formula; symmetry; case; method; remark; result; lab value
Sc2AlN3; I4/mmm; (110) surface, 8.8 Å film; DFT-PBE; -; γ_surf 0.97 J/m2; -
NiSi4Ti; R-3m; neutral Ni-on-Si antisite defect (NiSi) (10-fold site), 24-atom supercell, elemental reference states; LAK; doubtful: it includes the strain energy of another functional's geometry; E_form -0.33 eV; -
CrMnAlSb; P21; (001) surface, 9.9 Å film; r2SCAN+rVV10; -; "average DOS within approximately ±0.2 eV of the Fermi level 0.593 states/eV per atom; spin polarisation of the electronic states near the Fermi level -27.89 %; maximum atom-resolved spin moment 3.598 μB"; -
Zr2Ni2In; P4/mbm; (100) surface, 10.7 Å film; DFT-PBEsol; -; γ_surf 2.13 J/m2; -
CdZnSe2; R3m; (11-20) surface, 8.3 Å film; DFT-PBEsol; -; electron affinity (EA) 4.14 eV; -
iridium triantimonide; Im-3; neutral Ir-on-Sb antisite defect (IrSb), 32 atoms per supercell; DFT-r2SCAN; -; "avg. 1NN radial relaxation around the defect (+ outward, − inward) -0.135 angstrom; maximum host-atom displacement Δr_max 0.274 angstrom"; -
Hg4SeTe4Zn(11-20) slab; R3m; d_slab = 6.7 Å; DFT-r2SCAN; -; ionization potential (IP) 5.20 eV; -
Heusler TiCo2Sn; Fm-3m; -; DFT-PBEsol; -; "average DOS within approximately ±0.2 eV of the Fermi level 0.427 states/eV per atom; mean magnitude of the group velocity on the Fermi surface 2.666 10⁵ m/s; spin polarisation of the electronic states near the Fermi level 27.95 %; maximum atom-resolved spin moment 1.011 μB"; ordered moment 1.03 μB (for Co, Moment per Co)
C54-titanium disilicide; -; neutral Si-on-Ti antisite defect (SiTi), Si-rich limit, 36-atom supercell; rev-vdW-DF2; doubtful: it includes the strain energy of another functional's geometry; E_form 2.90 eV; -
I2Li4O; I4/mmm; 2D sheet, 3 layers thick; PBEsol+D3(BJ); -; electron affinity (EA) 1.76 eV; -
HfSe6TiZr; P312; 2D sheet, 2 layers thick; vdW-DF-cx; doubtful; average DOS within approximately ±0.2 eV of the Fermi level 0.093 states/eV per atom; -
hafnium titanate(010) slab; P21212; d_slab = 10.2 Å; HSEsol; -; calculated band gap 4.46 eV; HfTiO4 (orthorhombic, Pbcn): optical gap 3.42 eV (nanostructure, nanocrystalline sputtered film, allowed indirect transition, optical transmission)
AuTl2(101) slab; I4/mcm; d_slab = 6.7 Å; DFT-PBEsol; -; average DOS within approximately ±0.2 eV of the Fermi level 0.468 states/eV per atom; -
lanthanum copper oxysulfide(100) slab; P4/nmm; d_slab = 3.9 Å; DFT-r2SCAN; -; γ_surf 0.83 J/m2; -
AgAl3; Pm-3m; -; PBE+D3(BJ)+SOC; -; average DOS within approximately ±0.4 eV of the Fermi level 0.375 states/eV per atom; -
MoS8W3; P-6m2; -; HSE06@PBE; -; "calculated largest energy gap near the Fermi level 1.351 eV; calculated HOMO-LUMO gap 1.351 eV"; Mo0.25W0.75S2 (alloy, P63/mmc): optical gap 1.9 eV (1 layer, reflectance contrast at room temperature)
SrNi2As2; I4/mmm; neutral Ni-on-As antisite, under +3% of biaxial strain in the (001) plane (on the ordered crystal's own axes), 25-atom cell, from the pure elements; DFT-r2SCAN; doubtful: it includes the strain energy of another functional's geometry; E_form 2.00 eV; -
AlAs2Ga2InN2; Cm; -; LAK; doubtful: it includes the strain energy of another functional's geometry; formation energy from the elements -0.33 eV per atom; -
N3Sc2Y; P-3m1; -; DFT-PBEsol; -; average DOS within approximately ±0.4 eV of the Fermi level 0.041 states/eV per atom; -
D022 Ga3Ta(100) slab; -; d_slab = 7.6 Å; DFT-PBEsol; -; average DOS within approximately ±0.2 eV of the Fermi level 0.477 states/eV per atom; -
orthorhombic MgSiN2; Pna21; (010) surface, 16.2 Å film; DFT-PBE; -; ionization potential (IP) 5.48 eV; -
ZnSiN2; P3m1; (11-20) surface, 6.1 Å film; PBEsol+D3(BJ); -; ionization potential (IP) 5.45 eV; -
FeB-type NiY(010) slab; -; d_slab = 6.1 Å; DFT-PBE; -; vacuum work function 2.79 eV; -
In3Al3As2PBi3; Cm; -; DFT-PBE; -; "arithmetic mean of the Voigt and Reuss shear moduli 23.10 GPa; E_Hill 58.96 GPa; highest zone-center phonon frequency of the computed cell 379.3 cm⁻¹; E_mix (ref. InAlAsBi and InAlPBi, both R3m) -0.267 meV per atom; Poisson's ratio from the Hill-averaged bulk and shear moduli 0.276; longitudinal sound velocity vl (polycrystalline) 3.669 km/s"; -